DFT results

CuPt-type PdAg by PBEsol -> basal-plane ρe-ph at 300 K 3.143 micro-ohm cm, phonon-induced electrical resistivity in the c direction at 300 K 2.321 micro-ohm cm, electron-phonon coupling constant λ 0.133, conduction-electron mean free path at 300 K 43.01 nm
CsRb2Au3Br6 in C2/m by MS-B86bl (remark: doubtful) -> hole eff. mass (directional harmonic avg.) 1.979 m_0
RhAl₅ in P4/mmm by PBEsol+DMFT -> calculated Eg 0.00 eV
Ir₄Co in I4/m by r²SCAN -> net magnetization 0.50 Bohr magnetons per atom
PtNi₄ in I4/m, -3% uniaxial strain along [110] by MEAM (force field) -> volume 11.6 A^3/atom
NbWSSe3 in P3m1, at 2 GPa by GFN1-xTB (tight binding) -> calculated Eg 0.00 eV
Li₃H₂F in P3̄m1 by PBEsol+D3(BJ) -> calculated min. direct gap 4.116 eV
Hg₃Cu in Pm3̄m by MS0 -> volume 19.1 A^3/atom
TiMnTe₄ in P3̄m1, at 1 GPa by r2SCAN+rVV10 -> density of states within about 0.2 eV of the Fermi energy 0.497 states/eV per atom, near-EF spin polarization 51.05 %, largest on-site spin moment 3.583 μB
KGaPH in P3m1 by PBEsol -> elastic stiffness coefficient c33 41.44 GPa, elastic stiffness coefficient c44 24.36 GPa, Voigt-Reuss-Hill Poisson ratio ν_VRH 0.223, polycrystalline longitudinal sound velocity 4.973 km s⁻¹, speed of sound (shear waves, polycrystal) 2.968 km s⁻¹, θD from the mean sound velocity 363.1 K
V₂CuC in R3̄m by PBEsol -> bulk modulus B0 190 GPa
Ti₆Sn₂O in P3̄m1 by MACE-MPA-0 (machine-learned potential) -> volume 16.2 A^3/atom
RbIrS₂ in R3m by r²SCAN -> max. Γ phonon freq. (computed cell) 363.1 cm^-1
Fe₇NiN₂ in I4/mmm by PBEsol (remark: without LO-TO splitting) -> highest Γ-point phonon frequency 698 cm^-1
LaCo₂Ge₂ in I4/mmm by WC -> density of states within about 0.2 eV of the Fermi energy 0.903 states/eV per atom
BeZn₄SeTe₄ in Imm2, -1.5% biaxial strain in the (001) plane by HSE06 -> calculated min. direct gap 2.344 eV
Sr3ZnN2O in P4/mmm by vdW-DF2 -> enthalpy of formation -1.66 eV/atom
BeO (beryllium oxide) in P6₃/m, at 6 GPa by r²SCAN -> length of lattice vector a 6.323 Å, unit cell dimension c 2.725 Å, mass density 2.641 g/cm^3, mean distance to the closest neighbouring atom 1.559 Å, min. O–1NN distance 1.559 Å, longest O bond length in the first coordination shell 1.724 Å; vs lab value: BeO (P63mc) at ambient pressure: density = 3 g/cm³ (fiber)
CaCd₅P₄ in P3̄m1 by r²SCAN -> enthalpy of formation -0.39 eV/atom
MoGeSi in C2/c, on the lattice of TiGeSi by r²SCAN -> calculated Eg 0.00 eV
AgCuHgSiS₄ in I4̄ by r²SCAN -> length of lattice vector a 5.574 Å, unit cell dimension c 10.65 Å, mass density 5.300 g/cm^3, mean distance to the closest neighbouring atom 2.268 Å
CaOsO₄ in I4₁/a by HSE06 -> volume 13.1 A^3/atom
NaRhO₂ in Fd3̄m by DD-r2SCANH -> calculated Eg 3.28 eV; vs lab value: NaRhO2 (R-3m): band gap = 1.8 eV (298 K, UV-vis diffuse reflectance)
Ga₂AlP₃ in I4̄m2, at 3 GPa by PBEsol -> volume 19.6 A^3/atom